At the HSE06 level, SrNb8O14 (space group Pbam, #55) shows a computed Eg^dir of 0.92 eV and a computed fundamental gap including spin–orbit effects of 0.92 eV.
According to HSE06, BePH3 (space group C2, #5) has a computed Eg^dir of 4.75 eV and a computed fundamental gap including spin–orbit effects of 4.12 eV.
According to HSE06, Cs2Li2ThTe4 (space group C2/m, #12) has a computed Eg^dir of 2.08 eV, a computed fundamental gap including spin–orbit effects of 1.84 eV and a computed spin-orbit-corrected direct band-gap energy of 1.84 eV.
At the HSE06 level, AlH5C6OCl2 (space group P-1, #2) shows a computed Eg^dir of 4.77 eV and a computed fundamental gap including spin–orbit effects of 4.71 eV.
According to HSE06, Cs3PaPu2Te6 (space group C2/m) has a computed Eg^dir of 0.44 eV.
At the HSE06 level, SbNS2Cl6 (space group Immm, #71) shows a computed Eg^dir of 2.62 eV, a computed fundamental gap including spin–orbit effects of 2.60 eV and a computed spin-orbit-corrected direct band-gap energy of 2.62 eV.
According to HSE06, bassanite (Ca2(SO4)2·H2O) (space group C2, #5) has a computed Eg^dir of 7.87 eV and a computed fundamental gap including spin–orbit effects of 7.87 eV.
At the GW (G₀W₀@r2SCAN) level, Ge(SeO3)2 (space group P21/c) shows a computed Eg^dir of 6.91 eV, a VBM quasiparticle weight Z of 0.78, a quasiparticle residue at the bottom of the conduction band of 0.82, a computed fundamental gap including spin–orbit effects of 6.82 eV and a computed spin-orbit-corrected direct band-gap energy of 6.91 eV. Experimentally, it has a band gap of 5.27 eV (powder, optical diffuse reflectance).
According to HSE06, Ra2SrRhO6 (space group Fm-3m, #225) has a computed Eg^dir of 1.31 eV.
At the HSE06 level, C16H20CoN14 (space group P-1, #2) shows a computed Eg^dir of 3.73 eV.
At the HSE06 level, NaLiBrCl (space group P6_3mc, #186) shows a computed Eg^dir of 6.25 eV, a computed fundamental gap including spin–orbit effects of 6.12 eV and a computed spin-orbit-corrected direct band-gap energy of 6.12 eV.
At the r2SCAN+rVV10 level, RbLi2Br2Cl (space group Cmcm) shows a computed Eg^dir of 5.27 eV.